{"compound": "C10H11ClO4S", "space_group": "P21", "method": "r2SCAN+rVV10", "electric field gradient V_zz at S [×10²¹ V/m²]": 7.99, "sulfur electric field gradient (EFG) asymmetry parameter": 0.13, "unsigned quadrupole coupling constant (QCC) of S [MHz]": 13.4, "S NQR frequency ν_NQR (highest line) [MHz]": 6.72, "electric field gradient V_zz at Cl [×10²¹ V/m²]": 36.3, "chlorine electric field gradient (EFG) asymmetry parameter": 0.00}
{"compound": "PrScO3 (praseodymium scandate)", "space_group": "Pnma, orthorhombic", "measured": "band gap = 4.74 eV", "method": "DFT-HSE06", "remark": "4f levels left out", "theoretical E_gap [eV]": 6.1}
{"compound": "Cu2Te2O5Br2", "space_group": "P-4", "measured": "volume = 17.80 Å³/atom (diffraction)", "method": "DFT-r2SCAN", "volume per atom [A^3/atom]": 18}
{"compound": "RhLa2Ge3", "space_group": "Fmmm, orthorhombic", "method": "DFT-r2SCAN", "interband contribution to ε_2 at 0.5 eV": 53, "interband contribution to ε_2 at 0.75 eV": 30, "interband contribution to ε_2 at 1 eV": 21, "interband contribution to ε_2 at 1.25 eV": 21, "interband contribution to ε_2 at 1.5 eV": 23, "interband contribution to ε_2 at 2 eV": 19}
{"compound": "Ti2Sc", "space_group": "Cmcm, orthorhombic", "method": "DFT-r2SCAN", "volume per atom [A^3/atom]": 20}
{"compound": "claudetite II (arsenic trioxide)", "measured": "refractive index = 1.92 (claudetite, at 589 nm, anisotropic crystal)", "method": "r2SCAN+rVV10 shifted to the HSE06 gap", "index of refraction at 589 nm for light polarized 23° from the c-axis": 1.89, "b-axis refractive index at 589 nm": 1.98, "refractive index n at 12° from [100] (λ = 589 nm)": 2.02}
{"compound": "Pt3Ni", "space_group": "Cmmm, orthorhombic", "method": "DFT-r2SCAN", "size of the spin moment per nickel atom with spin-orbit interaction included [μB]": 1.09, "size of the spin moment per platinum atom with spin-orbit interaction included [μB]": 0.18, "spin contribution to the total magnetic moment with SOC [μB per formula unit]": 1.54}
{"compound": "PbSr2S3", "space_group": "Immm, orthorhombic", "method": "r2SCAN+rVV10", "theoretical E_gap [eV]": 2.5}
{"compound": "Rb2VO3", "space_group": "Cmcm", "method": "DFT-HSE06", "size of the largest magnetic moment inside any vanadium atomic sphere [μB]": 0.74}
{"compound": "MoYBa2O6", "space_group": "P21/c, monoclinic", "method": "r2SCAN+U", "volume per atom [A^3/atom]": 15}
{"compound": "AgZr2C", "space_group": "R-3m, rhombohedral", "method": "DFT-r2SCAN", "Zr 4d projected DOS at the Fermi level (states/eV per Zr atom)": 0.84, "Ag 4d projected DOS at the Fermi level (states/eV per Ag atom)": 0.068, "C 2p projected DOS at the Fermi level (states/eV per C atom)": 0.10}
{"compound": "MgPTe3", "space_group": "R-3, rhombohedral", "method": "r2SCAN+rVV10", "hole effective mass in the ab plane [m_0]": 0.58, "c-axis hole effective mass [m_0]": 8.1}